Calculated properties

Formula	Symmetry	System	Method	Remark	Volume [Å³ per atom]	expt.
Bi₂Sb₂Se₃Te₃	No. 8	-	vdW-DF-C09	-	31	-
wurtzite SiGe	No. 186	-	GGA-PBEsol	-	21	-
α-Si3N4	P31c	+0.5% biaxial strain in the (0001) plane	GGA-PBEsol	-	11	unstrained Si3N4 (P31c): volume = 10.49 Å³/atom (diffraction)
CuO	P42/mmc	at 4 GPa	CHGNet 0.3.0 (machine-learned potential)	-	11	CuO (C2/c) at ambient pressure: volume = 10.13 Å³/atom (diffraction)
Ta6GaAl	Pm-3	-	PET-OMat-S (machine-learned potential)	-	18	-
B2 CoFe	No. 221	under biaxial strain of -3.6% in the (001) plane	MEAM (force field)	-	12	unstrained CoFe (Pm-3m): volume = 11.66 Å³/atom (diffraction)
HfCo₂Si	No. 123	-0.5% axial strain in the [110] direction	CHGNet 0.3.0 (machine-learned potential)	doubtful: it relaxed to a cell whose proportions differ from the given one's by over 8%	13	-
HfZrTi2Si8	Cm	+2.4% biaxial strain in the (001) plane	PET-OMAD-S (machine-learned potential)	-	15	-
Hf₃VN₄	No. 44	-	r²SCAN	-	11	-
HfTaNbN3	P3m1	-	GGA-PBEsol	-	11	-
Ga₅AlN₆	No. 8	-	GGA-PBE	-	12	-
Li₂TaNbO₆	No. 123	-	r²SCAN	-	12	-
NbPtAl₂	No. 119	-	revPBE	-	16	-
Ba₂ZrPbO₆	No. 123	-	MACE-MPA-0 (machine-learned potential)	-	16	-
LaYSc₂O₆	No. 8	+1.5% axial strain in the [100] direction	r²SCAN	-	13	-
simple cubic Sb	-	initial space group P21/m	PET-MAD-S 1.6 (machine-learned potential)	-	29	volume = 31.55 Å³/atom (diffraction)